Simulation summary

4H-SnS₂, 2D form, 1-layer slab | HSE06@PBE | electron affinity: 4.94 eV [observed: SnS2 (P-3m1): electron affinity 4.24 eV]
wurtzite HgS, (112̄0)-oriented surface, 4.2 Å thick | hybrid DFT (HSE06) | electron affinity: 3.78 eV
orthorhombic Sn₂SSe (Pmc2₁), 2D form, 3-layer | LDA+SOC (remark: doubtful) | electron affinity: 4.07 eV
monoclinic BiBr₃ (C2/m), 2D form, 2-layer | PBE+D3(BJ) | electron affinity: 4.23 eV
orthorhombic Ge₂N₂O (Cmc2₁), (010)-oriented surface, 11.6 Å thick | DFT-PBE | electron affinity: 4.70 eV
Ge (Cmcm), (001) surface, 13.2 Å film, hydrogen-capped | HSE06@PBE (remark: doubtful: the k-points may have missed a band edge, or a crossing of bands) | electron affinity: 3.65 eV
HfO₂, slab cut parallel to the (100) plane, approximately 10 Å thick, with Se on the outermost O sites | DFT-PBEsol | electron affinity: 4.90 eV
rhombohedral ZnSnS₂ (R3m), 2D form, 4-layer | PBE0@PBE (remark: doubtful) | electron affinity: 3.87 eV
monoclinic Cd₂ZnSTe₂ (Cm), (010)-oriented surface, 4.4 Å thick | DFT (LDA) | electron affinity: 3.82 eV
Pb3C2Ge (P3m1), (11-20) surface, 8.0 Å film | DFT (r2SCAN) | electron affinity: 4.21 eV
tetragonal Cs₂TiBrICl₄ (I4mm), (100)-oriented surface, 3.7 Å thick | DFT-PBE | electron affinity: 4.50 eV
trigonal GaAlP₂ (P3m1), (112̄0)-oriented surface, 7.8 Å thick | DFT-PBE | electron affinity: 3.92 eV
orthorhombic BiSeI (Pnma), (010)-oriented surface, 6.3 Å thick | DFT-PBE | electron affinity: 4.08 eV [observed: BiSeI (Pnma): electron affinity 4.1 eV (film, UPS ionisation energy minus the measured optical gap)]
wurtzite InSb, (112̄0)-oriented surface, 9.4 Å thick | DFT (LDA) | electron affinity: 3.94 eV [observed: InSb (phase not stated): electron affinity 4.59 eV (77 K)]
GaP, (110) film, about 10 Å thick | PBE+D4 | electron affinity: 4.36 eV
orthorhombic Ta₂O₅ (Cmmm), (010)-oriented surface, 19.7 Å thick | DFT-PBE | electron affinity: 4.66 eV [observed: Ta2O5 (phase not stated): electron affinity 3.3 eV]